rVV10 gives antimony-site bismuth in As1 S3 Sb1 (Pnma) (on 1 of 8 sublattice sites) a ΔE$_{sub}$ of -0.25 eV.

DFT-HSE06 gives Pd substituting for Nb in fergusonite LaNbO4 (C2/c) (1 in 4) a M$_{tot}$ per cell of 1 Bohr magnetons and a largest on-site spin moment of 0.326 Bohr magnetons.

Measurements on S1 Ta2 (Pbcm) find a volume of 17.35 Å³/atom (diffraction). r2SCAN+D3(BJ) gives S1 Ta2 (P4/nmm) a volume of 16.7 A^3/atom.

DFT-r2SCAN predicts that Al2 Au1 Zr1 (Cmcm) has a calculated E$_{gap}$ of 0.00 eV.

DFT-HSE06 gives sulfur-site fluorine (site 2 of 6) in Hg2 S6 Te1 Zn5 (R3m) (on 1 of 18 sublattice sites) (remark: doubtful) a M$_{tot}$ per cell of 0.500 Bohr magnetons and a largest on-site spin moment of 0.036 Bohr magnetons.

DFT-r2SCAN gives Co1 Mn1 Ni10 Pd2 Pt2 (I4/mmm) a formation energy per atom of -0.06 eV atom⁻¹.

DFT-r2SCAN predicts that a neutral iron-on-chromium antisite defect in Cr3 Fe1 Mn2 O8 (R$\bar{3}$m) (28-atom simulation cell) has an average nearest-neighbor outward relaxation at the defect site of 0.033 angstrom and a largest displacement of a host atom of 0.035 angstrom.

DFT (LDA) gives Mg substituting for In in Y3IrPdAgIn3 (P3) (1 in 9) a density of states within about 0.4 eV of the Fermi energy of 0.570 states/eV per atom.

DFT-HSE06 predicts that the neutral sulfur self-interstitial in Be1 Cr1 S7 Y3 (P6$_3$) (vs. pure elements, 24 atoms/cell) (remark: not the ground state; doubtful: it includes the strain energy of another functional's geometry) has a formation energy E$_f$ of 1.49 eV.

N12 predicts that the (100) Ru2 Si2 U1 surface (I4/mmm) (8.2 Å slab) (remark: not the ground state) has a work function Φ of 4.03 eV.

SevenNet-0+D3(BJ) (machine-learned potential) predicts that Ba2 Cd1 O2 S2 Zn1 (Cm) has a Voigt–Reuss–Hill shear modulus of 19.63 GPa, an E$_{VRH}$ of 52.73 GPa, a maximum phonon frequency at Γ (simulation cell) of 523.8 cm^-1, an excess enthalpy over a mechanical mixture of P63mc BaCdOS and P63mc BaZnOS of -0.327 meV per atom, a Poisson's ratio (Hill) of 0.343 and a v$_L$ (polycrystal) of 4.057 km/s.

rSCAN gives a neutral antimony vacancy (next to 4 Ag and 2 Sn) in Ag1 Sb5 Sn4 (I4/mmm) (50-atom simulation cell) a density of states within about 0.4 eV of the Fermi energy of 0.461 states/eV per atom.

DFT-HSE06 gives the (110) P1 S4 Sc4 surface (I4/m) (17.3 Å slab) (remark: doubtful: it includes the strain energy of another functional's geometry) a surface energy of 1.05 J/m².

DFT-r2SCAN predicts that As1 Pt2 Sb3 Sr2 (Amm2) has a density of states within about 0.4 eV of the Fermi energy of 0.346 states/eV per atom.

DFT-HSE06 gives the (100) Bi1 Hf1 Mg1 surface (P4/nmm) (10.8 Å slab) (remark: doubtful: it includes the strain energy of another functional's geometry) a surface energy of 1.13 J/m².

DFT-PBEsol predicts that Be1 Ge1 Li1 Na1 Se4 (I$\bar{4}$) has an orientationally averaged effective hole mass (harmonic average) of 0.636 m_e, a Voigt–Reuss–Hill shear modulus of 13.60 GPa, an E$_{VRH}$ of 36.27 GPa, a C11 of 69.77 GPa, a C12 of 27.74 GPa and a C13 of 31.61 GPa.